Calculations on monoclinic GeS (germanium monosulfide) (space group P2_1/m) with rev-vdW-DF2 (remark: doubtful: two programs disagree under rev-vdW-DF2) yield a Voigt-Reuss-Hill Poisson ratio ν_VRH of 0.002.

Calculations on TiFe2Ga (space group Fm-3m) (+1.5% biaxial strain in the (001) plane) with AM05 yield a total magnetic moment per atom of 0.23 Bohr magnetons per atom.

Calculations on hexagonal ordered Mg6ZnIn1.5Ga0.5 (space group P-6) (biaxially strained by +3% in the (10-10) plane, cell otherwise fixed) with GGA-PBEsol yield an electronic density of states near the Fermi level (within about 0.4 eV) of 0.409 states/eV per atom, an E(ε) − E(0) of 11.70 meV/atom and an average in-plane stress (tensile positive) of 2.651 GPa.

Calculations on tetragonal Lu2O2Sb (space group I4/mmm) with HSE yield a lowest zone-center optical phonon frequency (negative if imaginary) of 57.62 cm⁻¹.

With DFT-LDA, we obtain for monoclinic Br2Pb3S2 (space group C2/m) a calculated bandgap energy of 1.14 eV.

Calculations on tetragonal B2Ta3 (space group P4/mbm) with HSE yield an electronic density of states near the Fermi level (within about 0.2 eV) of 0.199 states/eV per atom.

Calculations on cubic AgTi (space group Pm-3m) with r2SCAN-L yield a total magnetic moment per atom of 0.57 Bohr magnetons per atom.

With DFT-LDA, we obtain for cubic KP6 (space group Pm-3m) (remark: doubtful) an electronic density of states near the Fermi level (within about 0.2 eV) of 0.381 states/eV per atom.

With r²SCAN, we obtain for YPd2Zn (space group P63/mmc) a mean atomic volume of 18.5 Å3/atom.

In the lab, unstrained MnAlGe (P4/nmm) shows an ordered moment of 1.4 μB (powder, for Mn, neutron diffraction). With GGA-PBEsol, we obtain for Cu2Sb-type manganese aluminum germanide (space group P4/nmm) (biaxially strained by -2.25% in the (001) plane, cell otherwise fixed) an electronic density of states near the Fermi level (within about 0.2 eV) of 0.531 states/eV per atom, a spin polarization near the Fermi level of -40.00 %, a largest local spin magnetic moment μ_spin of 1.814 μB, an E(ε) − E(0) of 15.17 meV/atom and an average in-plane stress (tensile positive) of -7.969 GPa.

With MACE-MPA-0 (machine-learned potential), we obtain for orthorhombic Mg2PtSn (space group Cmc2_1) a ΔHf of -0.58 eV atom⁻¹.

With GGA-PBEsol, we obtain for La2Au2CuPt3 (space group Cm) a calculated bandgap energy of 0.00 eV.

With r2SCAN+D3(BJ), we obtain for triclinic C8H6P2O2Te4 (space group P-1) (under 1.5 GPa) an electronic density of states near the Fermi level (within about 0.4 eV) of 0.098 states/eV per atom.

Calculations on tetragonal GaSrZn3 (space group I4mm) (-0.75% equibiaxial strain in (110)) with GGA-PBEsol yield an electronic density of states near the Fermi level (within about 0.2 eV) of 0.447 states/eV per atom, an E(ε) − E(0) of 0.832 meV/atom and an average in-plane stress (tensile positive) of -0.730 GPa.

Calculations on PbN3Br (space group P21/m) with HSE yield an optical absorption threshold at 10 per micron of 4.001 eV, a reflectivity at 589 nm of 16.27 %, an index of refraction n for 589 nm light of 2.352, an imaginary part of the refractive index at 589 nm of 0.000, an index of refraction n for 193 nm light of 1.872 and an imaginary part of the refractive index at 193 nm of 1.848.

With vdW-DF-C09, we obtain for trigonal ordered Ge0.5Sn0.5STe (space group P-3m1) an electronic density of states near the Fermi level (within about 0.2 eV) of 0.498 states/eV per atom.